## cubic ordered PbSe$_{0.75}$S$_{0.25}$ (Pm-3m)
DFT-PBE results
density: 7.751 g/cm³
mean NN distance: 3.086 angstrom
a-axis length: 6.173 angstrom
average distance d$_{avg}$ from Se to the 6 nearest atoms: 3.086 angstrom
average distance d$_{avg}$ from S to the 6 nearest atoms: 3.086 angstrom

## trigonal HfTe$_2$ (P-3m1)
DFT (LDA) results
density of electronic states g(E) within roughly 0.2 eV on either side of the Fermi level: 0.303 states/eV per atom
mean Fermi velocity ⟨v$_F$⟩: 5.205 10⁵ m/s

## monoclinic ordered YSc$_2$In$_{0.5}$Ga$_{0.5}$N$_4$ (Pm)
PET-OMAD-S+D3(BJ) (machine-learned potential) results
volume per atom: 11.6 Å^3/atom

## ScBi3O4Se2 (Amm2)
DFT-PBEsol results
average distance d$_{avg}$ from Sc to the 4 nearest atoms: 2.079 angstrom

## monoclinic Ga$_2$Al$_2$NP$_3$ (Cm)
RPBE results
remark: doubtful: it includes the strain energy of another functional's geometry
formation energy per atom: -0.52 eV atom⁻¹

## NbMoAlC (P-6m2), Cd substituting for Al (next to 6 Al and 6 Nb), 25% Cd
DFT-PBE results
a-axis length: 3.099 angstrom
length of lattice vector c: 13.81 angstrom
mean dopant–neighbour distance over the 12 closest atoms: 3.095 angstrom
volume change per atom: 2.620 %

## L12 ScPd3 (Pm-3m), (111) surface, 4.6 Å film
DFT-PBEsol results
electron work function: 4.57 eV

## SnGeSi8 (P1)
AM05 results
hole conductivity effective mass (directional harmonic mean): 0.196 m₀

## triclinic Si$_4$GeC$_3$ (P1)
DFT-PBEsol results
remark: doubtful: the cell and its end members may not have kept one structure
mixing enthalpy with respect to Cmc21 SiGe and Cmc21 SiC: -9.957 meV/atom

## tetragonal ordered Zn$_{0.75}$Cd$_{0.25}$Se (I-42m)
MACE-MPA-0+D3(BJ) (machine-learned potential) results
Voigt–Reuss–Hill shear modulus: 13.72 GPa
Hill-averaged Young's modulus: 34.98 GPa

## orthorhombic ordered NbW$_{0.5}$Mo$_{0.5}$ (010) surface (Cmmm), slab thickness = 4.5 Å
DFT-r2SCAN results
density of electronic states g(E) within roughly 0.2 eV on either side of the Fermi level: 1.031 states/eV per atom

## rhombohedral ordered Ga$_{0.6}$Al$_{0.4}$P (11-20) surface (R3m), slab thickness = 3.9 Å
DFT-PBEsol results
valence band maximum below the vacuum level: 5.80 eV

## PtHgPb4 (I422)
DFT-PBE results
volume per atom: 27.2 Å^3/atom

## rhombohedral ordered MgTe$_{0.375}$S$_{0.125}$Se$_{0.5}$ (R-3m)
DFT-PBEsol results
bulk modulus K: 59 GPa

## trigonal ordered In$_{0.5}$Al$_{0.5}$P$_{0.5}$As$_{0.5}$ (P3m1), Ga dopant on an Al site (Ga$_{\mathrm{Al}}$) (site 1 of 3), substituted fraction x = 1/9
PBE+D3 results
remark: doubtful: it includes the strain energy of another functional's geometry
substitution energy: 0.33 eV

## TaAs (P-6m2), (11-20) surface, 11.8 Å film
DFT-PBEsol results
surface formation energy: 2.29 J/m^2

## rhombohedral NaLiSbNbO$_6$ (R3), Mo dopant on a Sb site (Mo$_{\mathrm{Sb}}$), substituted fraction x = 1/4
DFT-r2SCAN results
net spin magnetic moment per cell: 1 μ_B
largest local spin magnetic moment μ$_{spin}$: 0.401 μ_B

## rock-salt NaBr
AM05 results
calculated largest energy gap near the Fermi level: 4.145 eV
calculated energy of the lowest unoccupied state relative to the highest occupied state: 4.145 eV
measured: band gap 7.5 eV (rock-salt, approximate)

## TiN, neutral O interstitial defect (O$_{\mathrm{i}}$), supercell of 32 atoms
DFT-PBE results
maximum host-atom displacement: 0.302 angstrom

## orthorhombic ordered Sc$_{0.5}$In$_{0.5}$N (010) surface (Pmmn), slab thickness = 6.9 Å
PET-MAD-S 1.6 (machine-learned potential) results
surface formation energy: 1.13 J/m^2

## AlGaN2 (Pmn21)
DFT-PBE results
max. Γ phonon freq. (computed cell): 698.7 cm-1

## rhombohedral ScSbSeTe$_2$ (R3m), Bi dopant on a Te site (Bi$_{\mathrm{Te}}$) (next to 3 Sc), substituted fraction x = 1/14
PBE+D3(BJ) results
substitution energy: 1.80 eV

## Si7C (C2/m), neutral Si vacancy (site 1 of 7), 32-atom cell
DFT-PBEsol results
average outward movement of the atoms coordinating the defect site: 0.076 angstrom
maximum host-atom displacement: 0.583 angstrom

## rhombohedral MgPbCSe (R3m)
PET-OMat-S (machine-learned potential) results
formation energy per atom: 0.55 eV atom⁻¹

## D022 NbAl$_3$ (100) surface (I4/mmm), slab thickness = 5.8 Å
rVV10+SOC results
remark: doubtful: it includes the strain energy of another functional's geometry
surface formation energy: 2.12 J/m^2

## tetragonal GaBi (100) surface (P4/nmm), slab thickness = 9.3 Å
DFT-PBE results
mean NN distance: 2.884 angstrom
slab thickness between the outermost nuclei: 6.922 angstrom
min. internuclear distance: 2.850 angstrom

## Mo3CrN4 (P-3m1), V substituting for Cr, 1 in 4
DFT-PBE results
a-axis length: 2.840 angstrom
length of lattice vector c: 11.09 angstrom
mean dopant–neighbour distance over the 6 closest atoms: 2.093 angstrom

## rhombohedral PtTe (R-3m), neutral Pt-on-Te antisite (Pt$_{\mathrm{Te}}$), in the platinum-rich limit, using a cell of 28 atoms
PET-OMAD-S (machine-learned potential) results
remark: doubtful: it includes the strain energy of another functional's geometry
defect formation energy: 1.97 eV

## orthorhombic Ta$_2$O$_5$ (110) surface (Cmmm), slab thickness = 11.1 Å
HSE06@PBE results
calculated minimum direct band gap: 4.668 eV
measured: bulk Ta2O5 (Amm2): band gap 4.0 eV (powder, diffuse reflectance)

## chalcopyrite MgGeP$_2$ (110) surface, slab thickness = 4.1 Å
DFT-r2SCAN results
mean NN distance: 2.273 angstrom
slab thickness between the outermost nuclei: 2.954 angstrom
min. internuclear distance: 2.191 angstrom

## FeB, (001)-oriented slab, t ≈ 8 Å, outermost Fe atoms replaced with Ni
DFT-PBEsol results
mean NN distance: 1.899 angstrom
vertical distance between the top and bottom atoms: 6.832 angstrom
distance from a substituted site to the nearest host atom in the film: 2.016 angstrom

## MoP (P63/mmc), neutral P-on-Mo antisite (site 2 of 2), 32-atom cell
DFT (LDA) results
density of electronic states g(E) within roughly 0.4 eV on either side of the Fermi level: 0.427 states/eV per atom